DFT results

Calculations on In$_2$Ti$_5$N$_3$ in R$\bar{3}$m with r2SCAN yield a modulus of elasticity in shear of 108 GPa and a Young's modulus (Y) of 266 GPa. Calculations on a (11$\bar{2}$0)-oriented D019 Fe$_3$Ge surface in P6$_3$/mmc with r2SCAN yield a γ$_{surf}$ of 1.8 J m⁻². With r2SCAN, we obtain for Mn$_2$CoGe in I$\bar{4}$m2 a maximum local moment m$_{max}$ of 3.34 Bohr magnetons, a magnetic polarization J of 0.23 T, a magnitude of the spin polarisation P at the Fermi energy of 82 % and a magnetic energy difference ΔE = E$_{other}$ − E$_{FM}$ (lowest-energy other order) of -60 meV per magnetic atom. Experiment gives Mn2CoGe (F-43m) a saturation moment per atom of 0.7475 μB (polycrystal, 5 K, SQUID). With r2SCAN, we obtain for Zr2Ni12P7 in P-6 a mean atomic volume of 12 Å3/atom. Measurements on it find a volume of 11.93 Å³/atom (diffraction). With r²SCAN+U, we obtain for orthorhombic Cr$_2$Mo$_3$O$_{12}$ a maximum local moment m$_{max}$ of 2.36 Bohr magnetons, a magnetic polarization J of 0.00 T and a magnetic energy difference ΔE = E$_{other}$ − E$_{FM}$ (lowest-energy other order) of -9 meV per magnetic atom. Calculations on a (201)-oriented BaTe$_3$ surface in P$\bar{4}$2$_1$m with r2SCAN (remark: perhaps lowered by a distortion) yield a γ$_{surf}$ of 0.3 J m⁻². Calculations on a (411)-oriented Y$_{12}$Ni$_6$Pb surface in Im$\bar{3}$ (spin-unpolarized) with PBEsol yield a work function of 3.1 eV. With r2SCAN, we obtain for a (110)-oriented Zr$_3$WN$_6$ surface in Cmc2$_1$ a γ$_{surf}$ of 1.0 J m⁻². Calculations on β-CuSCN in P6$_3$mc with r2SCAN yield a mean atomic volume of 17 Å3/atom. When CuSCN (Pbca) is measured, the volume is 16.53 Å³/atom (diffraction). With the RPA on formation and cohesion (on r²SCAN's orbitals), we obtain for GeTe$_3$ in Pmm2 an atomisation energy per atom within the random phase approximation (RPA) of 2.52 eV per atom and a formation energy in the random phase approximation of 0.11 eV per atom. Calculations on SrAuIn$_3$ in I4mm with r2SCAN yield a bulk modulus B$_0$ of 54 GPa. Calculations on monoclinic Li$_2$ZrO$_3$ in C2/c with HSE06 yield a mean atomic volume of 10 Å3/atom. Calculations on NaB$_3$S$_5$ in P1 with r²SCAN+rVV10 yield a formation energy per atom of -0.7 eV per atom. With r²SCAN+U, we obtain for Ni$_2$V$_8$O$_{15}$ in C2/c a maximum local moment m$_{max}$ of 1.63 Bohr magnetons, a magnetic polarization J of 0.47 T, a magnitude of the spin polarisation P at the Fermi energy of 100 % and a magnetic energy difference ΔE = E$_{other}$ − E$_{FM}$ (lowest-energy other order) of -28 meV per magnetic atom. Calculations on KNa7Al8Si8O32 in P1 with r2SCAN yield a D$_{calc}$ of 2.65 g cm⁻³, a decomposition energy (negative if stable) of 1 meV atom⁻¹ and a cohesive energy E$_c$ of 5.94 eV per atom. With PBEsol+DMFT at 600 K with a fixed double counting, we obtain for Hf2TiC2 in C2/m a magnetic-ion contribution to the states at the poorer edge of the DMFT gap (0 if there is no gap or a wide band sets it) of 0.00 %.